Task: estimate the HSE12s result for CaPtP (P-6m2).
Answer: calculated energy band gap 0.00 eV

Task: estimate the PBE0 result for ordered Mg0.5Zn0.5O (P-3m1, No. 164) (at a pressure of 5 GPa).
Answer: calculated energy band gap 4.61 eV
Measurements on Mg0.5Zn0.5O (alloy) find a band gap of 4.5 eV (film, metastable solid solution).

Q: What does HSE12 give for blue gold (AuIn2)?
A: The calculated energy band gap is 0.00 eV.
Measurements on AuIn2 (Fm-3m) find a band gap of 0 eV (a metal, no gap).

Task: estimate the r²SCAN+SOC result for ordered BaSrZn0.5Cd0.5 (Amm2, No. 38).
Answer: calculated energy band gap 0.00 eV

Task: estimate the M06-2X result for ordered CsSnCl2.5I0.5 (Amm2, No. 38) (under biaxial strain of +1% in the (001) plane).
Answer: calculated energy band gap 4.25 eV

Q: What does HSE06 give for ordered Mg0.4Zn0.6O (I4/mmm, No. 139) (under biaxial strain of +3% in the (001) plane)?
A: The calculated energy band gap is 3.21 eV.
In experiments on Mg0.4Zn0.6O (alloy, wurtzite, P63mc), the optical gap is 4.35 eV (film, 298 K, approximate, excitonic absorption edge, barrier layers, optical transmittance).

Task: estimate the HSE06 result for Pb3 S5 Se1 Sn3 (Cm, No. 8).
Answer: calculated energy band gap 0.76 eV

Task: estimate the MN12-SX result for Al1 As1 Bi1 P1 (P-4m2, No. 115).
Answer: calculated energy band gap 0.00 eV

Task: estimate the LDA result for Ag4Br2I3Cl3 (Cm).
Answer: calculated energy band gap 0.00 eV

Q: What does rMS-RPBEl give for ordered Mg0.4Cd0.6S0.2Te0.8 (R3m, No. 160)?
A: The calculated energy band gap is 1.24 eV.

Task: estimate the MS-B86bl result for Au2 Ba1 Y1 (P4/mmm, No. 123) (using the BaCaAu2 cell parameters).
Answer: calculated energy band gap 0.00 eV

Q: What does HSE06 give for La1 Te2 (C2/m, No. 12)?
A: The calculated energy band gap is 1.01 eV.

Q: What does HSE06 give for Ag1 La1 Y4 (P4/mmm, No. 123)?
A: The calculated energy band gap is 0.00 eV.

Task: estimate the vdW-DF3-opt2 result for Ga3AlAsP3 (Pmm2).
Answer: calculated energy band gap 1.33 eV

Task: estimate the HSE06 result for Zr3Ti3AgIn (R3).
Answer: calculated energy band gap 0.00 eV

Task: estimate the PBEsol result for Al6 Cd1 W3 Zn2 (Fmmm, No. 69) (remark: doubtful: it relaxed to a cell whose proportions differ from the given one's by over 8%).
Answer: calculated energy band gap 0.00 eV

Task: estimate the HSEsol result for As1 Au2 S4 Sb1 (P1, No. 1).
Answer: calculated energy band gap 1.71 eV

Q: What does r²SCAN+SOC give for Zr2MoCu (P4/mmm)?
A: The calculated energy band gap is 0.00 eV.

Q: What does PBEsol+DMFT give for half-Heusler ZrRuTe (ε_[111] = +0.8%, uniaxial)?
A: The calculated energy band gap is 0.98 eV.

Task: estimate the HSE06+D3(BJ) result for CdI2-type SnSe2.
Answer: calculated energy band gap 1.32 eV
In experiments on SnSe2 (P-3m1), the band gap is 1.0 eV.

Q: What does optPBE-vdW give for Nb2 Re1 S8 Zr1 (P3m1, No. 156)?
A: The calculated energy band gap is 0.00 eV.

Task: estimate the r²SCANh result for As1 B2 K6 P3 (P1, No. 1).
Answer: calculated energy band gap 2.47 eV

Task: estimate the HSE06 result for CaY2F8 (C2/m).
Answer: calculated energy band gap 9.24 eV

Q: What does HSE06+D3 give for S3 Sb2 (R-3m, No. 166)?
A: The calculated energy band gap is 0.89 eV.
As measured, S3 Sb2 (orthorhombic, Pnma) has a band gap of 1.7 eV (300 K).

Q: What does HSEsol give for ScMgLa2 (Pmm2)?
A: The calculated energy band gap is 0.00 eV.

Q: What does HSE06 give for ordered AlP0.8As0.2 (I-4, No. 82)?
A: The calculated energy band gap is 2.24 eV.

Q: What does MS2 give for AlBP2 (P-4m2) (+1% biaxial strain in the (001) plane, other dimensions held)?
A: The calculated energy band gap is 1.22 eV.

Task: estimate the HSE06 result for zinc-blende GaN (under biaxial strain of -1.2% in the (110) plane).
Answer: calculated energy band gap 3.11 eV
In the lab, unstrained GaN (cubic, F-43m) shows a band gap of 3.3 eV.

Q: What does r2SCAN give for MoRu4Co (R3)?
A: The calculated energy band gap is 0.00 eV.

Q: What does HLE17 give for Br6 Cu2 W1 (R-3, No. 148) (remark: doubtful: a missing or small moment may come from starting with too little spin, or none)?
A: The calculated energy band gap is 0.00 eV.

Q: What does HSE06 give for ordered In0.5Ga0.5N (R-3m, No. 166) (under biaxial strain of -0.8% in the (10-10) plane)?
A: The calculated energy band gap is 1.76 eV.
Measurements on In0.5Ga0.5N (alloy, wurtzite, P63mc) find a band gap of 1.75 eV (film, 295 K, optical absorption).

Q: What does HSE03 give for Ag1 Cu1 Fe2 O4 (P-6m2, No. 187) (remark: doubtful: the run may have ended in a false, metastable or unconverged electronic or spin state)?
A: The calculated energy band gap is 2.05 eV.